compound & symmetry & case & functional & result & observed \\
\hline
B11 TiAg & - & - & MACE-MPA-0 (a learned potential that was trained on PBE), at its own relaxed structure and not DFT's & V/N 17.6 Å³ per atom & TiAg (P4/mmm): volume = 17.17 Å³/atom (diffraction) \\
olivine-type cadmium orthogermanate & Pnma, orthorhombic & at the r²SCAN equilibrium geometry & CAM-B3LYP & calculated energy gap 5.84 eV & band gap = 3.15 eV (indirect) \\
wurtzite cadmium sulphide & - & - & B3LYP & total (electronic + ionic) dielectric constant 9.3 & static permittivity = 8.9 (300 K) \\
tetragonal K$_{3}$NaSn$_{3}$Se$_{8}$ & P4/nbm, tetragonal & - & AM05 & formation energy from the elements -0.76 eV/atom & - \\